Computed values

Q: What does r²SCAN give for wurtzite BeO [P63mc, #186] (+1.6% axial strain in the [0001] direction)?
A: The theoretical band-gap energy is 8.35 eV.
Experimentally, unstrained BeO (wurtzite, P63mc) has a band gap of 10.5 eV (approximate value).

Task: estimate the WC result for tetragonal La2ZnTi3O10 [I-4m2, #119] (+1% (001) biaxial strain, out-of-plane dimension fixed).
Answer: theoretical band-gap energy 2.00 eV

Q: What does HSE06 give for a two-dimensional structure of Sc2SeTe2 (uniaxial ΔL/L0 = +2% along the in-plane direction orthogonal to a shortest lattice vector)?
A: The theoretical band-gap energy is 1.45 eV.

Q: What does PBE0 give for tetragonal YNbO4 [P-4m2, #115]?
A: The theoretical band-gap energy is 3.85 eV.
As measured, YNbO4 (C2/c) has a band gap of 4.4 eV (transmittance).

Task: estimate the HSE06 result for ferroselite (FeSe2) (+1.2% axial strain in the [010] direction) (remark: doubtful: the k-points may have missed a band edge, or a crossing of bands).
Answer: theoretical band-gap energy 1.60 eV
In experiments on unstrained FeSe2 (Pnnm), the band gap is 0.9 eV.

Task: estimate the GLLB-SC result for orthorhombic Zn2CdO3 [Cmc21, #36].
Answer: theoretical band-gap energy 1.60 eV

Q: What does r²SCAN give for a sheet of TaMo3SeTe7?
A: The theoretical band-gap energy is 0.00 eV.

Q: What does TASK give for orthorhombic Y2AlN3 [Immm, #71]?
A: The theoretical band-gap energy is 1.56 eV.

Q: What does HSE06@PBE give for hexagonal KSrCO3F [P-6m2, #187] (-0.75% axial strain in the [0001] direction)?
A: The theoretical band-gap energy is 6.02 eV.
In experiments on unstrained KSrCO3F (P-6m2), the optical gap is 6.36 eV (single crystal, UV transmission cut-off wavelength).

Task: estimate the optB88-vdW result for tetragonal Sr2ZrRuO6 [I4/m, #87] (under uniaxial strain of +2.4% in the [001] direction, other dimensions fixed).
Answer: theoretical band-gap energy 0.00 eV

Q: What does r2SCAN+rVV10 give for W2Ta2S3Se5 [P3m1]?
A: The theoretical band-gap energy is 0.00 eV.

Task: estimate the SCAN result for triclinic ordered Si0.5Ge0.5O2 [P1, #1] (at 4 gigapascals).
Answer: theoretical band-gap energy 4.70 eV

Task: estimate the HSE06@PBE result for monoclinic LuGa2AlO6 [Cm, #8] (+3% (001) biaxial strain, out-of-plane dimension fixed).
Answer: theoretical band-gap energy 3.82 eV

Task: estimate the PBEsol result for rhombohedral ordered NaCl0.5Br0.5 [R-3m, #166] ((10-10) biaxial strain, ε = +2%).
Answer: theoretical band-gap energy 3.88 eV

Task: estimate the PBEsol result for tetragonal Ba2GeO4 [I4/mmm, #139].
Answer: theoretical band-gap energy 2.12 eV

Task: estimate the HSE06@PBE result for hexagonal La2O3 [P-3m1, #164] (+2.25% (0001) biaxial strain, out-of-plane dimension fixed).
Answer: theoretical band-gap energy 5.57 eV
In the lab, unstrained La2O3 (P-3m1) shows a band gap of 6.0 eV (indirect, approximate).

Q: What does PBEsol+D3(BJ) give for matlockite-type BaFBr [P4/nmm, #129]?
A: The theoretical band-gap energy is 4.62 eV.
Measurements on it find an optical gap of 7.6 eV (excitation spectrum threshold).

Q: What does optB86b-vdW give for orthorhombic SbTaO4 [Cmmm, #65]?
A: The theoretical band-gap energy is 0.97 eV.
When SbTaO4 (phase not stated) is measured, the band gap is 3.7 eV (powder).

Task: estimate the RPBE result for cubic perovskite SrZrO3.
Answer: theoretical band-gap energy 3.21 eV

Task: estimate the r²SCAN result for rhombohedral CoMnSSe [R3m, #160].
Answer: theoretical band-gap energy 0.00 eV

Task: estimate the HSE06 result for perovskite CsCdF3 ((001) biaxial strain, ε = -1.6%).
Answer: theoretical band-gap energy 5.41 eV

Q: What does r²SCAN give for hexagonal ZrWGe2 [P-6m2, #187]?
A: The theoretical band-gap energy is 0.00 eV.

Task: estimate the AM05 result for Mo4AlS8 [F-43m] (at 1.5 GPa).
Answer: theoretical band-gap energy 0.00 eV

Q: What does GW (G₀W₀@PBE) give for monoclinic ordered WS0.25Se1.75 [Pm, #6] ([010]–[001] shear strain: +3.6%)?
A: The theoretical band-gap energy is 1.14 eV.

Q: What does HSEsol give for LaYIn2O6 [P4/mmm]?
A: The theoretical band-gap energy is 2.97 eV.

Task: estimate the HSE06 result for tetragonal Sn2CuO3 [P4/nmm, #129].
Answer: theoretical band-gap energy 0.00 eV

Task: estimate the PBE result for Ba2FeMoO6 [P4/mmm].
Answer: theoretical band-gap energy 0.00 eV

Q: What does LDA give for rock-salt NbC (in the unit cell of NbN)?
A: The theoretical band-gap energy is 0.00 eV.
Measurements on unstrained NbC (NaCl type, Fm-3m) find a band gap of 0 eV (a metal, no gap).

Task: estimate the HSE06@PBE result for MgZnF4 [Cmmm] (+4.5% shear strain between [010] and [001]).
Answer: theoretical band-gap energy 7.27 eV

Q: What does PBEsol give for orthorhombic AuAgCd2 [Pmm2, #25]?
A: The theoretical band-gap energy is 0.00 eV.

Q: What does LAK give for orthorhombic MgCd2Te3 [Immm, #71]?
A: The theoretical band-gap energy is 0.00 eV.

Task: estimate the HSE06@PBE result for monoclinic Pb2SiSe4 [P21/c, #14] (+1.5% (001) biaxial strain, out-of-plane dimension fixed).
Answer: theoretical band-gap energy 2.20 eV